Calculated properties

When BaIr2As2 (I4/mmm) is calculated with r2SCAN, the density is 10.37 g/cm³, the cohesive energy is 5.16 eV/atom and the states at Fermi level is 0.537 per eV per atom. When Li3Rh4SiB2 (P4/mbm) is calculated with PBE, the net moment is 0.00 μB per atom. We ran PBE on MgF2 (magnesium fluoride) (P6_3/mmc) and found that its energy of formation is -3.37 eV per atom. When MgF2 (rutile, P42/mnm) is measured, the formation enthalpy is -1124 kJ/mol. We ran r2SCAN on Hf2Re2SiH5 (P4/nmm) and found that its volume is 9.5 Å³ per atom. When IrBi4TeI (C2/m) is calculated with r2SCAN+D4, the volume is 34.3 Å³ per atom. We ran r2SCAN on MgMn3As2 (P-62m) and found that its energy of formation is -0.37 eV per atom. We ran r2SCAN+rVV10 on BaZn(BF4)F3 (P2_1/m) and found that its density is 4.58 g/cm³, its energy above competing phases is 39 meV/atom and its cohesive energy is 4.98 eV/atom. When CuTaO3 (R-3c) is calculated with r2SCAN, the mean voltage with Li down to 0.05 V is 0.97 V, the capacity for Li down to 0.05 V is 596 mAh/g and the change of volume with Li down to 0.05 V is 99 %. When Zr2Ni7 (C2/m) is calculated with r2SCAN, the density is 8.67 g/cm³, the energy above competing phases is -6 meV/atom, the cohesive energy is 5.29 eV/atom and the states at Fermi level is 0.79 per eV per atom. When K2NiF4-type Rb2MgF4 (I4/mmm) is calculated with PBE0, the volume is 16.5 Å³ per atom. When SmMgSb (I4/mmm) is calculated with r2SCAN, the density is 6.33 g/cm³, the energy above competing phases is 46 meV/atom and the states at Fermi level is 0.34 per eV per atom. When KYTe2 (R-3m) is calculated with HSE06, the calculated least direct gap is 3.02 eV. We ran PBE on MnAlSi (Amm2) and found that its net moment is 0.00 μB per atom. When ReAlGe (P4/nmm) is calculated with r2SCAN, the density is 11.04 g/cm³, the energy above competing phases is 32 meV/atom and the cohesive energy is 5.23 eV/atom. We ran r2SCAN+rVV10 on CsAgF2 (I4/mcm) and found that its density is 5.53 g/cm³, its energy above competing phases is 50 meV/atom and its cohesive energy is 3.46 eV/atom. When ZnGeN2 (P-42c) is calculated with r2SCAN (remark: the crystal is unstable), the energy given off on taking up O2 is 5.08 eV per molecule. When NaMnVO4 (Fdd2) is calculated with r2SCAN+U, the volume is 12.7 Å³ per atom. Experiment gives NaMnVO4 (Pnma) a volume of 12.49 Å³/atom (293 K, diffraction). When RhNbO4 (Imma) is calculated with r2SCAN, the density is 6.58 g/cm³, the energy above competing phases is 19 meV/atom and the cohesive energy is 5.92 eV/atom. When Pd2In (I4/mmm) is calculated with r2SCAN, the net moment is 0.00 μB per atom. When W2O4NCl (Pm) is calculated with r2SCAN+D4, the calculated excess of a free layer's least direct gap over its band gap is 1.09 eV, the depth of a free layer's highest filled level below the vacuum's is 7.53 eV, the step in the vacuum level across a free layer is 0.94 eV, the calculated excess of a free layer's band gap over the crystal's is 0.02 eV and the net moment of a free layer is 0 μB per nm². When ScMn2Pt4Ga (Cmmm) is calculated with PBE, the energy of formation is -0.69 eV per atom. We ran r2SCAN on ilmenite magnesium metastannate and found that its energy of formation is -2.31 eV per atom. We ran HSE06 on BaCO3 (barium carbonate) (P4_12_12) and found that its calculated band gap is 6.91 eV. We ran r2SCAN+U on CuCrVO5 (C2/c) and found that its calculated least direct gap is 1.33 eV.